Simulation summary

Q: What does HSE06 give for Pb substituting for Al (next to 9 Al and 3 Cr) in CrAl5 (C2/c) (1 in 30)?
A: The near-Fermi-level density of states (DOS, window half-width ≈ 0.4 eV) is 0.408 states/eV per atom, the DOS spin polarization near E_F is 1.23 %, the total magnetic moment per cell is 13.72 μ_B and the largest local magnetic moment (spin contribution) is 3.037 μ_B.

Q: What does PBEsol give for In4AlP4Sb (Cm) (remark: doubtful: it relaxed to a cell whose proportions differ from the given one's by over 8%)?
A: The average volume per atom is 26.0 Å3/atom.

Task: estimate the HSE03 result for a Cd dopant on an Ag site (site 1 of 2) in AgCrTiS4 (P2/m) (1 of 4 replaced).
Answer: calculated largest eigenvalue gap in the neighborhood of the Fermi level 0.253 eV, calculated ε(lowest unoccupied) − ε(highest occupied) 0.000 eV, total magnetic moment per cell 13 μ_B and largest local magnetic moment (spin contribution) 2.937 μ_B

Task: estimate the HISS result for the (010) surface of Y6SbTe3S2 (C2/m) (6.2 Å film).
Answer: calculated electronic band gap 0.00 eV

Task: estimate the PBEsol result for a La dopant on a Ba site (6-fold site) in barium chromate(V) (R-3m) (1 of 6 replaced) (remark: doubtful: the cells may differ in a second way, such as a distortion that only some of them made, so their differences needn't come from the stated change).
Answer: near-Fermi-level density of states (DOS, window half-width ≈ 0.4 eV) 0.392 states/eV per atom

Q: What does rev-vdW-DF2 give for a (10-10)-oriented surface of La3RhAl3Sn2 (P-62m) (19.3-Å-thick slab) (remark: doubtful: it includes the strain energy of another functional's geometry)?
A: The γ_surf is 0.95 J/m².

Task: estimate the HSE06 result for Zr3PdHg4 (I4/mmm).
Answer: calculated electronic band gap 0.00 eV

Task: estimate the HISS result for MgY2Ag (P4/mmm).
Answer: calculated electronic band gap 0.00 eV

Q: What does r2SCAN give for AlB2-type hafnium diboride (P6/mmm)?
A: The near-Fermi-level density of states (DOS, window half-width ≈ 0.4 eV) is 0.093 states/eV per atom.

Q: What does HISS+SOC give for the (110) surface of half-Heusler LiZnAs (F-43m) (16.6 Å film)?
A: The electron affinity is 2.72 eV.

Task: estimate the vdW-DF3-opt2 result for the neutral Bi vacancy (site 1 of 2) in Pd3Bi (Pmma) (32-atom supercell, Bi-rich conditions) (remark: doubtful: it includes the strain energy of another functional's geometry).
Answer: E_form 2.68 eV

Q: What does MACE-MPA-0 (machine-learned potential) give for a neutral Ir antisite on the Sn site in TiMnIrSn (F-43m) (pure-element reservoirs, 32-atom supercell)?
A: The E_form is 0.17 eV.

Q: What does LDA give for a (101)-oriented surface of Ti4IrRh (P4/mmm) (5.8-Å-thick slab)?
A: The calculated electronic band gap is 0.00 eV.

Task: estimate the HSE06 result for Cs2AuCdO (P2_1/m).
Answer: calculated electronic band gap 0.00 eV

Q: What does rigid-ion Morse (force field) give for the (100) surface of TiSiO4 (P-421m) (6.6 Å film)?
A: The γ_surf is 1.62 J/m².

Q: What does HISS+SOC give for the (110) surface of SrGaBi (Pnma) (8.4 Å film)?
A: The near-Fermi-level density of states (DOS, window half-width ≈ 0.2 eV) is 0.177 states/eV per atom.

Q: What does LDA give for an In dopant on a Hf site (10-fold site) in Hf3Te2 (I4/mmm) (1 of 15 replaced) (remark: doubtful: it includes the strain energy of another functional's geometry)?
A: The ΔE_sub is 0.58 eV.

Q: What does r2SCAN give for HfTiMoCo (F-43m)?
A: The near-Fermi-level density of states (DOS, window half-width ≈ 0.2 eV) is 0.812 states/eV per atom and the ⟨v_F⟩ is 3.387 10⁵ m/s.

Q: What does BEEF-vdW give for an Au dopant on a Cu site (site 2 of 2) in YbCu2 (P6_3/mmc) (12.5% Au-doped) (remark: doubtful: the average over energy may be far from the value at the Fermi level itself, and can even change the other way)?
A: The near-Fermi-level density of states (DOS, window half-width ≈ 0.4 eV) is 0.475 states/eV per atom.

Task: estimate the BEEF-vdW result for Sc5IrPt4 (P4/mmm).
Answer: calculated electronic band gap 0.00 eV

Q: What does r2SCAN+SOC give for BaZn2Al5 (Immm) (remark: doubtful: it includes the strain energy of another functional's geometry)?
A: The formation energy is -0.18 eV atom⁻¹.

Q: What does r2SCAN+rVV10 give for a (11-20)-oriented surface of NaNiO6I (P312) (9.9-Å-thick slab)?
A: The E_vac − E_VBM is 7.29 eV.

Q: What does r2SCAN give for Na2ScSbSe4 (P2/m)?
A: The Hill shear modulus is 28.32 GPa, the Hill-averaged Young's modulus is 69.89 GPa, the Voigt-Reuss-Hill Poisson ratio ν_VRH is 0.234, the polycrystalline P-wave velocity is 4.262 km s⁻¹, the transverse acoustic velocity v_T in polycrystalline form is 2.512 km s⁻¹ and the elastic Debye temperature θ_D is 285.6 K.

Task: estimate the r2SCAN result for a Pb dopant on a Bi site in Sc4ZrNi2Bi (Fmmm) (1 of 4 replaced).
Answer: ΔE_sub 0.44 eV

Q: What does AM05 give for SrZnO2 (R-3m)?
A: The calculated largest eigenvalue gap in the neighborhood of the Fermi level is 2.296 eV and the calculated ε(lowest unoccupied) − ε(highest occupied) is 2.296 eV.
In the lab, SrZnO2 (Pnma) shows a band gap of 3.95 eV (nanostructure, optical absorption edge).

Q: What does r2SCAN+SOC give for substitutional C in alpha-tin (1 of 32 replaced) (remark: doubtful: it includes the strain energy of another functional's geometry)?
A: The ΔE_sub is 3.06 eV.

Task: estimate the TM result for LaNi6Cu6 (C2/m).
Answer: near-Fermi-level density of states (DOS, window half-width ≈ 0.4 eV) 0.841 states/eV per atom

Task: estimate the GFN1-xTB (tight binding) result for Ge3Si2C (P3m1).
Answer: near-Fermi-level density of states (DOS, window half-width ≈ 0.4 eV) 0.119 states/eV per atom

Q: What does PBEsol give for a neutral Y antisite on the Rh site in Y3Rh2AgIn3 (P31m) (27-atom supercell)?
A: The near-Fermi-level density of states (DOS, window half-width ≈ 0.4 eV) is 0.598 states/eV per atom.

Task: estimate the N12 result for a (11-20)-oriented surface of In4N3As (P3m1) (7.3-Å-thick slab).
Answer: E_vac − E_VBM 4.58 eV

Task: estimate the MS-B86bl result for Ru substituting for Co in Co2AlSi2 (P-3m1) (1 in 12).
Answer: near-Fermi-level density of states (DOS, window half-width ≈ 0.4 eV) 0.357 states/eV per atom

Q: What does HSE06 give for the neutral Ni vacancy (site 3 of 3) in PtNi5Al6 (P4/mmm) (pure-element reservoirs, 48-atom supercell) (remark: doubtful: it includes the strain energy of another functional's geometry)?
A: The E_form is 1.38 eV.